GGA-PBEsol predicts that tetragonal calcium copper oxide (CaCuO2) [No. 123] has a volume per atom of 11.5 Å3/atom.
LDA gives NaCl-type cadmium(II) sulfide (remark: doubtful: it includes the strain energy of another functional's geometry) an energy relative to wurtzite of 73.74 meV per atom.
GGA-PBEsol gives cuprite (dicopper oxide) (biaxially strained by -1.5% in the (001) plane) a crystal density of 6.295 g/cc, a mean NN distance of 1.831 Å, a shortest O–neighbor distance in the first coordination shell of 1.831 Å, a distance from O to its farthest first-shell neighbor of 1.831 Å and an out-of-plane strain normal to (001) of 2.656 %. As measured, unstrained Cu2O (Pn-3m) has a density of 6 g/cm³ (293 to 298 K).
GGA-PBEsol gives rhombohedral barium carbonate [No. 160] (under uniaxial strain of +1.5% in the [0001] direction) an aggregate shear-wave velocity VS of 2.331 km/s and a θD from elastic constants of 314.8 K.
PET-OMat-S+D3(BJ) (machine-learned potential) predicts that trigonal Al3PAs2 [No. 156] (biaxially strained by -1% in the (10-10) plane) has an average lattice thermal conductivity at room temperature of 47.64 W/(m·K), an in-plane (⊥ c) lattice thermal conductivity at room temperature of 52.34 W/(m·K), a κL along the c axis at room temperature of 38.26 W/(m·K) and an average κL at room temperature (isotopically pure) of 47.64 W/(m·K).
BLYP gives rock-salt ScSb [Fm-3m] (at 3 GPa) a computed Eg of 0.00 eV.
r²SCAN gives cubic potassium cesium antimonide a volume per atom of 40.4 Å3/atom.
r²SCAN predicts that calcite CaCO3 [R-3c] (at 10 GPa) has a relative volume change of -9.703 %.
r²SCAN predicts that ceria (cerium(IV) oxide) [No. 225] (+2% biaxial (001) strain at constant perpendicular cell length) (remark: without LO-TO splitting) has a highest-frequency Γ mode without LO–TO splitting of 429 cm⁻¹. When unstrained CeO2 (cubic fluorite, Fm-3m) is measured, the highest zone-centre phonon is 462 cm⁻¹ (powder, Raman spectroscopy).
PBE0 predicts that zinc-blende boron phosphide [No. 216] has a computed Eg of 2.68 eV. In the lab, it shows a band gap of 2.0 eV (298 K).
Stillinger-Weber (force field) gives sphalerite (zinc(II) sulfide) a modulus of rigidity (Hill average) of 21.84 GPa, a polycrystalline Young's modulus (Hill) of 60.00 GPa, a c11 of 104.6 GPa, a c12 of 66.19 GPa, a c44 of 23.82 GPa and a Hill-averaged Poisson ratio of 0.373. When ZnS (F-43m) is measured, the shear modulus is 32.3 GPa (sphalerite), the Young's modulus is 74.5 GPa (Cleartran grade), the C11 is 104.6 GPa (cubic, 293 K), the C12 is 64.6 GPa (cubic), the C44 is 46.1 GPa (zincblende, 300 K) and the Poisson's ratio is 0.28 (Cleartran grade).
GGA-PBE predicts that α-quartz silicon dioxide (biaxially strained by +1.2% in the (0001) plane) has a strain energy Es of 0.966 meV per atom and a mean biaxial stress (tension positive) of 0.960 GPa.
GGA-PBEsol predicts that antifluorite lithia (biaxially strained by -2% in the (001) plane) has a crystal density of 2.139 g/cc, a mean NN distance of 1.960 Å, a shortest Li–neighbor distance in the first coordination shell of 1.960 Å, a distance from Li to its farthest first-shell neighbor of 1.960 Å and an out-of-plane strain normal to (001) of 0.397 %. Experiment gives unstrained Li2O (CaF2 type, Fm-3m) a density of 2.013 g/cm³.
MACE-MPA-0+D3(BJ) (machine-learned potential) predicts that CsZnCl3 [Pm-3m] has a lowest zone-center optical phonon frequency (negative if imaginary) of 38.41 cm⁻¹.
PET-OMat-S (machine-learned potential) predicts that trigonal hafnium zirconium nitride (HfZr2N3) [No. 164] has a formation energy per atom of -1.82 eV per atom.
MS2 gives tetragonal ordered Ge0.25Si0.75 [No. 115] a volume per atom of 20.7 Å3/atom.